DFT results

cubic perovskite lanthanum aluminium oxide, -1% isotropic strain within the (001) plane by optB86b-vdW => calculated electronic band gap 3.36 eV [measured: unstrained LaAlO3 (perovskite, R-3c): band gap 5.6 eV]
HfZrO4 (hafnium zirconate) (space group Cmmm, no. 65), uniaxial strain ε = +1.6% along [001] by GW (G0W0@PBE) => calculated electronic band gap 5.24 eV
Cu2AsBr (space group P3m1) by PBE+D3(BJ) => heat of formation 0.00 eV/atom
InAlP2 (space group R3m), at 8 GPa by PBE0@PBE => calculated minimum direct energy gap 3.627 eV [measured: Al0.5In0.5P (alloy, F-43m): smallest direct gap 2.69 eV (film, 5 K)]
Cu2ScGaO4 (space group P-3m1) by MACE-MPA-0 (machine-learned potential) => Voigt–Reuss–Hill shear modulus 45.51 GPa, Young's modulus (Voigt–Reuss–Hill average) 122.3 GPa, elastic stiffness constant C11 184.9 GPa, elastic stiffness constant C12 76.50 GPa, elastic stiffness constant C13 89.39 GPa, elastic stiffness constant C33 347.1 GPa
CdZn3S4 (space group P3m1) by GGA-PBE => lowest optical-branch frequency at the BZ center (negative for an imaginary mode) 42.70 cm⁻¹, mean high-frequency relative permittivity 5.973
Ga4SbAs3 (space group P-43m, no. 215), uniaxial ε_[110] = +3%, ε⊥ = 0 by GFN1-xTB (tight binding) => strain energy 6.380 meV/atom, uniaxial stress σ (positive in tension) 2.627 GPa
ScAl3O6 (space group Cm, no. 8) by MACE-MPA-0 (machine-learned potential) => lowest optical-branch frequency at the BZ center (negative for an imaginary mode) 122.8 cm⁻¹
NbVN2 (space group P3m1, no. 156) by GGA-PBE (remark: without LO-TO splitting) => highest phonon wavenumber at q = 0 (without LO–TO splitting) 629 cm⁻¹
YIn2AlO6 (space group R3, no. 146), lattice parameters set to ScIn2AlO6 values by GGA-PBEsol => calculated electronic band gap 2.80 eV
InScAl2Sb4 (space group Pmm2, no. 25) by PET-OMAD-S (machine-learned potential) => lowest optical-branch frequency at the BZ center (negative for an imaginary mode) 36.03 cm⁻¹
GaB2N3 (space group Imm2, no. 44), -1.6% isotropic strain within the (001) plane by GGA-PBEsol => volume 7.2 Å3/atom
Pd6Ge2Si (space group P-6) by r²SCAN => D(E) averaged from about 0.2 eV below to about 0.2 eV above EF 0.203 states/eV per atom
anatase titanium(IV) oxide, uniaxial strain ε = -1.5% along [001] by GFN1-xTB (tight binding) => volume 10.1 Å3/atom [measured: unstrained TiO2 (I41/amd): volume 11.37 Å³/atom (298 K, diffraction)]
SnGeF8 (space group C2/m, no. 12) by r²SCAN+rVV10 => calculated electronic band gap 4.42 eV
fcc indium metal by revPBE => D(E) averaged from about 0.2 eV below to about 0.2 eV above EF 0.495 states/eV per atom